First-principles data

Calculations on BaSrTi2O6 in Fm-3m with DFT (PBE) yield an E_form of -3.12 eV/atom. With PET-OMat-S (machine-learned potential), we obtain for SnPb6Ge7 in C2, No. 5 an E_form of 0.23 eV/atom. With PBE+U, we obtain for SrCo2Ge2O7 in Pmn21, No. 31 an E_form of -2.07 eV/atom. With vdW-DF-cx, we obtain for Ga2SeTe2 in R-3m, No. 166 an E_form of -0.26 eV/atom. With PET-OMat-S (machine-learned potential), we obtain for ScMnCo in Imma, No. 74 (remark: not the ground state) an E_form of -0.27 eV/atom. Calculations on CuSe in P4/nmm with PET-OMAD-S (machine-learned potential) (remark: doubtful: it includes the strain energy of another functional's geometry) yield an E_form of -0.10 eV/atom. Experimentally, CuSe (P63/mmc) has a formation enthalpy of -39.6 kJ/mol (at 298 K, by calorimetry). With PW91, we obtain for ZrAl5C6 in C2/m, No. 12 an E_form of 0.27 eV/atom. With DFT (PBEsol), we obtain for Ga6AlP2As5 in Cm an E_form of -0.34 eV/atom. With DFT (PBE), we obtain for NaMgF3 in Pnma (remark: doubtful: it includes the strain energy of another functional's geometry) an E_form of -3.21 eV/atom. Measurements on NaMgF3 (Pnma) find a formation enthalpy of -1716 kJ/mol (298 K). Calculations on W3VS4Se4 in P-6m2, No. 187 with DFT (PBE) (remark: doubtful: it includes the strain energy of another functional's geometry) yield an E_form of -0.67 eV/atom. With BLYP, we obtain for LiPd2Sn in Fm-3m, No. 225 an E_form of -0.58 eV/atom. Calculations on HfZrS4 in Pmmn, No. 59 with DFT (PBE) yield an E_form of -1.40 eV/atom.